Calculated properties

hexagonal BAs (boron monoarsenide) [P6_3mc, No. 186], (11-24) slab
functional: r²SCAN
remark: may be polar
surface energy: 1.64 J/m²

cubic H6 Ir1 Sr1 Tl1 [F-43m, No. 216]
functional: r²SCAN
bulk modulus: 38 GPa

HoPd2Si [Pnma]
functional: r²SCAN
energy of formation: -1.03 eV per atom

rhombohedral CdHfO3 (cadmium hafnate) [R3c, No. 161]
functional: HSE06
theoretical band gap: 4.05 eV

monoclinic Nd1 O3 Rh1 [P2_1/m, No. 11]
functional: r2SCAN+rVV10
volume: 12.0 Å³ per atom
observed: Nd1 O3 Rh1 (Pnma): volume = 12.01 Å³/atom (294 K, diffraction)

Mn2FeRh4Pb [Pmmn]
functional: r²SCAN
theoretical band gap: 0.00 eV

cubic Bi1 In1 Sn6 Te8 [Fm-3m, No. 225]
functional: r2SCAN+rVV10
energy of formation: -0.28 eV per atom

Zr4W3Re5 [Pm], (110) surface
functional: r²SCAN
surface energy: 3.09 J/m²

trigonal F12 Hg1 Li2 Sn2(10-11) [P312, No. 149]
functional: r2SCAN+rVV10
surface energy: 0.62 J/m²

trigonal In2 Te1 [P-3m1, No. 164]
functional: r2SCAN+rVV10
volume: 30.1 Å³ per atom

orthorhombic Ir1 O16 Ru7(100) [Immm, No. 71], slab: large
functional: r²SCAN
adsorption energy of H2O by r2SCAN: -1.46 eV
adsorption energy of NH3 by r2SCAN: -2.14 eV
adsorption energy of H2O less that of NH3 by r2SCAN: 0.68 eV

monoclinic Pd1 Pt5 [C2/m, No. 12]
functional: r²SCAN
density: 19.66 g/cm³
energy above competing phases: 3 meV/atom
cohesive energy: 5.43 eV/atom
states at Fermi level: 1.73 per eV per atom

NaTi4S8 [F-43m]
functional: r²SCAN
density: 2.92 g/cm³
cohesive energy: 4.81 eV/atom
states at Fermi level: 0.439 per eV per atom

monoclinic Ga5 Li3 N6(001) [Cm, No. 8]
functional: r²SCAN
remark: may be polar
surface energy: 0.92 J/m²

monoclinic Cd1 N31 Pm31 S1 [Cm, No. 8]
functional: HSEsol
remark: 4f moments left out
net moment: 0.00 μB per atom

AlPO4 [P-421c]
functional: r²SCAN
density: 1.66 g/cm³
energy above competing phases: 34 meV/atom
cohesive energy: 5.88 eV/atom
observed: AlPO4 (phase not stated): density = 2.6 g/cm³ (298 K)

rhombohedral Ag6 Cl12 Rb1 [R-3, No. 148]
functional: r2SCAN+rVV10
volume: 24.1 Å³ per atom

rhombohedral As2 Be2 Ca2 S1 [R-3m, No. 166]
functional: r2SCAN+rVV10
energy of formation: -1.25 eV per atom

Sc3BiN [Cmcm]
functional: r²SCAN
density: 6.07 g/cm³
energy above competing phases: 43 meV/atom
cohesive energy: 5.06 eV/atom
states at Fermi level: 0.67 per eV per atom

KBa3Hf2NbO10 [Amm2]
functional: r²SCAN
volume: 15.2 Å³ per atom

NaLi11Cu5AuSn6 [P3m1]
functional: r2SCAN+rVV10
volume: 15.8 Å³ per atom

trigonal C1 Cl1 I1 Y2 [P3m1, No. 156]
functional: rev-vdW-DF2
energy of formation: -1.38 eV per atom

trigonal Be4 Mg1 N3 [P-31m, No. 162]
functional: r²SCAN
density: 2.78 g/cm³
cohesive energy: 4.82 eV/atom

orthorhombic Al1 Co3 Mn2 [Cmmm, No. 65]
functional: r²SCAN
mean energy of a set of vacancies: 1.70 eV

rhombohedral Ga2 K1 N2 Sn2 Th2 [R-3m, No. 166]
functional: r2SCAN+rVV10
net moment: 0.00 μB per atom

orthorhombic As1 Ca5 Ge1 Na1 O2 [Pmma, No. 51]
functional: HSE06
theoretical least direct gap: 0.69 eV
theoretical band gap with spin-orbit coupling: 0.64 eV

cubic Al1 Li1 Ru1 Si1 [F-43m, No. 216]
functional: r²SCAN
bulk modulus: 154 GPa

tetragonal Ag1 Cd1 Li1 O4 Si1 [I-4, No. 82]
functional: r2SCAN+rVV10
energy of formation: -1.96 eV per atom

triclinic Al1 As16 In19 Sb4(1-13) [P1, No. 1]
functional: r²SCAN
surface energy: 0.47 J/m²

rhombohedral Bi1 Ca2 I1 [R-3m, No. 166]
functional: r2SCAN+rVV10
hole mass in the heaviest direction: 1.80 mₑ
holes' distance to the next band at their edge: 0.00 eV
holes' least distance to the next band, among the states near their edge: 0.00 eV
distance from the holes' edge to the other spin's: 0.00 eV

trigonal As8 B9 Ge4 N9 Si4 [P3m1, No. 156], neutral Vac_N center, N-rich
functional: r²SCAN
defect formation energy: 7.42 eV

orthorhombic N12 Sc11 Zn1 [Cmmm, No. 65]
functional: PBEsol
bulk modulus: 208 GPa